First-principles data

B7N6P (I-4m2), +0.75% biaxial strain in the (001) plane / PBEsol / unit cell dimension a 2.656 Å / cell parameter along the c axis 26.27 Å / D_calc 3.417 g cm⁻³ / ⟨dNN⟩ 1.611 Å / shortest center-to-vertex distance in the B coordination polyhedron 1.587 Å / first-shell B bond distance (max.) 1.596 Å
ordered HgSe0.25Te0.75 (R3m) / PBE / unit cell dimension a 4.648 Å / cell parameter along the c axis 45.46 Å / D_calc 7.405 g cm⁻³ / ⟨dNN⟩ 2.819 Å / shortest center-to-vertex distance in the Te coordination polyhedron 2.867 Å / first-shell Te bond distance (max.) 2.893 Å
HFeSe2 (Pnnm), (001) biaxial strain, ε = +2.4% / PBEsol / unit cell dimension a 5.326 Å / length of lattice vector b 5.935 Å / cell parameter along the c axis 3.556 Å / D_calc 6.346 g cm⁻³ / ⟨dNN⟩ 1.883 Å / shortest center-to-vertex distance in the Se coordination polyhedron 1.719 Å
IrCo2Ga3 (P4/mmm), 3 GPa / PBEsol / unit cell dimension a 2.911 Å / cell parameter along the c axis 8.566 Å / D_calc 11.88 g cm⁻³ / ⟨dNN⟩ 2.482 Å / shortest center-to-vertex distance in the Ga coordination polyhedron 2.457 Å / first-shell Ga bond distance (max.) 3.146 Å
Na3Au2 (P4/mmm), 2 GPa / PBEsol / unit cell dimension a 3.649 Å / cell parameter along the c axis 15.75 Å / D_calc 7.331 g cm⁻³ / ⟨dNN⟩ 2.933 Å / mean radius of the first coordination shell around the gold site 2.948 Å
ordered Sn0.25Si0.75C (P-43m), [111] axis strained uniaxially by -1.2% / LDA / unit cell dimension a 4.479 Å / D_calc 4.640 g cm⁻³ / ⟨dNN⟩ 1.912 Å / shortest center-to-vertex distance in the Si coordination polyhedron 1.886 Å / first-shell Si bond distance (max.) 1.901 Å / mean ε_trans 0.170 %
CuS2 (Pnnm), +1.5% uniaxial strain along [100] / PBE / unit cell dimension a 4.790 Å / length of lattice vector b 5.816 Å / cell parameter along the c axis 3.617 Å / D_calc 4.207 g cm⁻³ / ⟨dNN⟩ 2.171 Å / shortest center-to-vertex distance in the S coordination polyhedron 2.036 Å [measured: unstrained CuS2 (pyrite type, Pa-3): density = 4.24 g/cm³]
Si2CGe (P3m1), (0001) biaxial strain, ε = +1% / PBEsol / unit cell dimension a 3.478 Å / cell parameter along the c axis 17.57 Å / D_calc 3.812 g cm⁻³ / ⟨dNN⟩ 2.055 Å / shortest center-to-vertex distance in the Ge coordination polyhedron 2.269 Å / first-shell Ge bond distance (max.) 2.384 Å
L12 MnZn3 (Pm-3m), no spin / PBE / unit cell dimension a 3.738 Å / D_calc 7.981 g cm⁻³ / ⟨dNN⟩ 2.643 Å [measured: MnZn3 (L1_2, Pm-3m): a = 3.85 Å (alpha, stable below 320 C)]
stannite-type Cu2ZnSnS4, [001] axis strained uniaxially by +0.5% / PBE / unit cell dimension a 5.454 Å / cell parameter along the c axis 11.01 Å / D_calc 4.455 g cm⁻³ / ⟨dNN⟩ 2.344 Å / shortest center-to-vertex distance in the Zn coordination polyhedron 2.377 Å / first-shell Zn bond distance (max.) 2.377 Å [measured: unstrained Cu2ZnSnS4 (I-42m): a = 5.434, c = 10.856 Å (single crystal, single-crystal diffraction); unstrained Cu2ZnSnS4 (kesterite, I-42m): density = 4.567 g/cm³ (powder, X-ray density, X-ray diffraction)]
Sc4Al3N7 (R-3m) / r2SCAN / unit cell dimension a 3.062 Å / cell parameter along the c axis 52.14 Å / D_calc 4.222 g cm⁻³ / ⟨dNN⟩ 2.137 Å / shortest center-to-vertex distance in the Al coordination polyhedron 2.095 Å / first-shell Al bond distance (max.) 2.096 Å
Au2NaClBr2 (P3m1), at 2 GPa / PBE / unit cell dimension a 4.155 Å / cell parameter along the c axis 9.296 Å / D_calc 7.314 g cm⁻³ / ⟨dNN⟩ 2.800 Å / shortest center-to-vertex distance in the Au coordination polyhedron 2.803 Å / first-shell Au bond distance (max.) 2.894 Å
VReIr6 (P-6m2) / PBE / unit cell dimension a 5.494 Å / cell parameter along the c axis 4.377 Å / D_calc 20.18 g cm⁻³ / ⟨dNN⟩ 2.698 Å / shortest center-to-vertex distance in the V coordination polyhedron 2.699 Å / first-shell V bond distance (max.) 2.747 Å
WRuO4 (Cmmm), (001) biaxial strain, ε = -1.2% / PBE / unit cell dimension a 6.735 Å / length of lattice vector b 6.826 Å / cell parameter along the c axis 2.874 Å / D_calc 8.769 g cm⁻³ / ⟨dNN⟩ 1.968 Å / shortest center-to-vertex distance in the Ru coordination polyhedron 2.013 Å
Ge2SSe (R-3m) / PBEsol / unit cell dimension a 3.856 Å / cell parameter along the c axis 18.86 Å / D_calc 5.256 g cm⁻³ / ⟨dNN⟩ 2.706 Å
ordered InCl0.75Br0.25 (P4/mmm), 1.5 GPa / PBEsol / unit cell dimension a 3.720 Å / cell parameter along the c axis 14.77 Å / D_calc 5.245 g cm⁻³ / ⟨dNN⟩ 3.201 Å / shortest center-to-vertex distance in the In coordination polyhedron 3.187 Å / first-shell In bond distance (max.) 3.946 Å
Na2H8AsPO10 (Pm), 3 GPa / r2SCAN / unit cell dimension a 5.133 Å / length of lattice vector b 6.901 Å / cell parameter along the c axis 5.682 Å / D_calc 2.642 g cm⁻³ / ⟨dNN⟩ 1.268 Å / shortest center-to-vertex distance in the O coordination polyhedron 0.979 Å
In5Sn (C2/m), (010) biaxial strain, ε = -1.5% / PBEsol / unit cell dimension a 16.45 Å / length of lattice vector b 3.500 Å / cell parameter along the c axis 5.499 Å / D_calc 7.500 g cm⁻³ / ⟨dNN⟩ 3.247 Å / shortest center-to-vertex distance in the In coordination polyhedron 3.241 Å
ordered CrW0.5Mo0.5N2 (Pmm2), (001) biaxial strain, ε = -1.5% / PBEsol / unit cell dimension a 2.755 Å / length of lattice vector b 5.340 Å / cell parameter along the c axis 4.819 Å / D_calc 10.30 g cm⁻³ / ⟨dNN⟩ 2.068 Å / shortest center-to-vertex distance in the N coordination polyhedron 2.058 Å
Sn3GeTe3Se (R3m), -2% biaxial strain in the (0001) plane / PBEsol / unit cell dimension a 8.482 Å / cell parameter along the c axis 11.14 Å / D_calc 6.391 g cm⁻³ / ⟨dNN⟩ 2.829 Å / shortest center-to-vertex distance in the Sn coordination polyhedron 2.825 Å / first-shell Sn bond distance (max.) 3.334 Å
Sn2Si3Ge4C (P3m1), 2 GPa / PBE / unit cell dimension a 3.909 Å / cell parameter along the c axis 16.47 Å / D_calc 4.755 g cm⁻³ / ⟨dNN⟩ 2.341 Å / shortest center-to-vertex distance in the Sn coordination polyhedron 2.551 Å / first-shell Sn bond distance (max.) 2.639 Å
ordered BaZr0.5Ti0.5O3 (Pmm2), (010) biaxial strain, ε = +1% / PBE / unit cell dimension a 4.180 Å / length of lattice vector b 8.128 Å / cell parameter along the c axis 4.257 Å / D_calc 5.852 g cm⁻³ / ⟨dNN⟩ 2.156 Å / shortest center-to-vertex distance in the Ti coordination polyhedron 1.810 Å
Nb3CN2 (P-3m1), +2.4% biaxial strain in the (0001) plane / PBEsol / unit cell dimension a 3.182 Å / cell parameter along the c axis 7.469 Å / D_calc 8.082 g cm⁻³ / ⟨dNN⟩ 2.208 Å / shortest center-to-vertex distance in the C coordination polyhedron 2.211 Å / first-shell C bond distance (max.) 2.211 Å
NaHSeO4 (P21/c), [001] axis strained uniaxially by -1.2% / r2SCAN / unit cell dimension a 5.263 Å / length of lattice vector b 7.931 Å / cell parameter along the c axis 9.171 Å / D_calc 3.111 g cm⁻³ / ⟨dNN⟩ 1.554 Å / shortest center-to-vertex distance in the O coordination polyhedron 1.009 Å [measured: NaHSeO4 (P21/c): a = 5.295, b = 7.873 Å (diffraction structure determination, on the paper's own axes)]